Compound	Space group	Functional	Remark	Result	measured
ordered Mg2.5Zn0.5N2	Pmmn	r²SCAN	no self-trapped carrier was found	EST (hole) 0.00 eV	-
TiWAl2	I4/mmm	r²SCAN	-	magnetic moment per atom 0.00 μ_B/atom	-
alpha-ZnC2O4·2H2O	-	r²SCAN	-	average volume per atom 9.4 Å3/atom	volume = 9.58 Å³/atom (293 K, diffraction)
W5Al2B4	Immm	r²SCAN	-	E_form -0.30 eV per atom	-
Li2Ge3Te2O13	P-3	r²SCAN	-	average volume per atom 11.5 Å3/atom	-
ordered In0.5Al0.5Cl2	I41/a	r²SCAN	-	average volume per atom 29.4 Å3/atom	In0.5Al0.5Cl2 (Pnma): volume = 29.78 Å³/atom (298 K, diffraction)
CaAlGeN3	P21	HSE06	-	computed lowest direct bandgap 4.63 eV	-
WReAlSi	P4/nmm	r²SCAN	-	shear modulus G 173 GPa; tensile modulus 421 GPa	-